Computed values

compound	symmetry	theory	remark	volume [Å³ per atom]	lab value
Cr2 Mo8 Nb1 Ta1	C2/m, No. 12	HSE	-	15.1	-
B2 ruthenium monoaluminide	-	PET-OMat-S (machine-learned potential)	-	13.6	volume 13.39 Å³/atom (diffraction)
Ti3AuAl2	Cmmm	GGA-PBEsol	-	15.8	-
InGa3PSb3	Amm2	r²SCAN	-	28.0	-
SnAsS	P-1	r2SCAN+D3(BJ)	-	27.3	-
Re1 S3 Se1 Sn1	C2/m, No. 12	rev-vdW-DF2	-	20.9	-
chromium monophosphide (CrP)	I41md, No. 109	PET-OMat-S (machine-learned potential)	-	12.3	CrP (Pnma): volume 12.47 Å³/atom (diffraction)
Pt1 S6 Ta1 Ti1	P1, No. 1	r2SCAN+D3(BJ)	-	19.4	-
Cd2 S3 Zn1	Cm, No. 8	vdW-DF3-opt2	-	23.3	-
Ba1 Co1 O6 Pb1 U1	F-43m, No. 216	PBEsol+U	-	14.0	-
Ag8 La1 Te6	R-3, No. 148	MACE-MPA-0 (machine-learned potential)	-	28.9	-
TaTi5Fe2	P-4m2	MACE-MPA-0 (machine-learned potential)	-	15.1	-
Fe1 K1 S3	R-3m, No. 166	PET-OMat-S (machine-learned potential)	-	22.5	-
Cd1 Se3 Te1 Zn3	Imm2, No. 44	HSE	-	26.0	-
BeTlCl3	C2/m	PET-OMat-S (machine-learned potential)	-	27.7	-
Al8 Mo5 W1	Amm2, No. 38	GGA-PBEsol	-	15.1	-
Ba3Rh3Cu2IrSn6	F222	PET-MAD-S 1.6 (machine-learned potential)	-	24.3	-
TaVMnOs	I4/mmm	MACE-MPA-0 (machine-learned potential)	-	14.1	-
Mo2WMn6Si3	C2/m	HSE	-	11.7	-
Ag1 Mg1 Sc4 Zn2	C2/m, No. 12	GGA-PBEsol	-	19.4	-
Cl2 S1 Sr2	C2/m, No. 12	vdW-DF-C09	-	28.7	-
In1 Mg1 Ni1 Rh1	F-43m, No. 216	GGA-PBEsol	-	14.9	-
Al2 Fe2 Hf2 Ir1 Rh1	P-4m2, No. 115	HSE12	-	14.4	-
Cd4 S1 Se6 Te3 Zn6	Pm, No. 6	GGA-PBEsol	-	25.9	-
Ag5Cu3	I4mm	EAM (force field)	-	15.1	-
cadmium orthostannate (Cd2SnO4)	C2/m, No. 12	HSE	-	13.6	Cd2SnO4 (Pbam): volume 12.51 Å³/atom (diffraction)
B4 Ti3	Immm, No. 71	GGA-PBEsol	-	9.5	-
Nb1 Ni4 Rh2 W1	Cmmm, No. 65	HSE	-	12.6	-
O6 Ru1 Sb2 Sr3	P-3m1, No. 164	GGA-PBEsol	-	15.1	-
Cu1 Nb6 Ni1	I4/mmm, No. 139	SevenNet-l3i5 (machine-learned potential)	doubtful: it relaxed to a cell whose proportions differ from the given one's by over 8%	16.8	-
Ba1 Ir8 P4	I4/m, No. 87	r²SCAN	-	16.4	-
ZnAl2SiN4	I-42m	HSE	-	10.3	-